DFT results

Zr$_{5}$HfC$_{6}$ in C2/m ((100) biaxial strain, ε = +0.75%) was studied in r²SCAN, where its density of states within about 0.4 eV of the Fermi level equals 0.140 states/eV per atom, its energy relative to the unstrained cell equals 2.287 meV/atom and its mean in-plane stress, positive in tension equals 3.795 GPa.
wurtzite-kesterite ZnAg$_{2}$SiS$_{4}$ was studied in HSE06, where its volume equals 21 Å³ per atom.
Within HSE06, Ge$_{6}$TiTe$_{8}$ in R-3 is found to have a computed smallest direct gap of 1.083 eV.
Within HSE06, GaAgTe$_{2}$ in P-4m2 is found to have a volume of 31 Å³ per atom. Measurements on GaAgTe2 (I-42d) find a volume of 29.51 Å³/atom (diffraction).